SrGa2Se4 [Cccm] by r2SCAN+rVV10 -> V/N 27 A^3/atom
Ta6Fe7 [R-3m] by r2SCAN -> V/N 14 A^3/atom
Rh6In2Si [Fm-3m] by r2SCAN -> V/N 16 A^3/atom
Ac4As3S [Cmmm] by r2SCAN -> V/N 32 A^3/atom
zinc-blende BeS [F-43m] by r2SCAN -> V/N 14 A^3/atom
MgZr2 [R-3m] by r2SCAN -> V/N 23 A^3/atom
Ba4MnTiO8 [Cmmm] by r2SCAN+U -> V/N 15 A^3/atom
Ba2LuSbO6 [Fm-3m] by r2SCAN -> V/N 15 A^3/atom
Ba4Zn3Ga5 [P-6m2] by r2SCAN -> V/N 29 A^3/atom
Li4Ni(AsO4)2 [P2_1/c] by r2SCAN+U -> V/N 12 A^3/atom
Sc5Rh2In4 [Pbam] by r2SCAN -> V/N 20 A^3/atom
SrMnF4 [I4_1/a] by r2SCAN+U -> V/N 15 A^3/atom
KBa4O5 [Immm] by PBEsol -> V/N 20 A^3/atom
Ag2PdO2 [Immm] by r2SCAN -> V/N 14 A^3/atom; vs experiment: volume = 13.56 Å³/atom (diffraction)
Be2PbGeAs4 [I-4] by r2SCAN -> V/N 22 A^3/atom
ZnGa2GeN4 [I-42m] by r2SCAN+rVV10 -> V/N 11 A^3/atom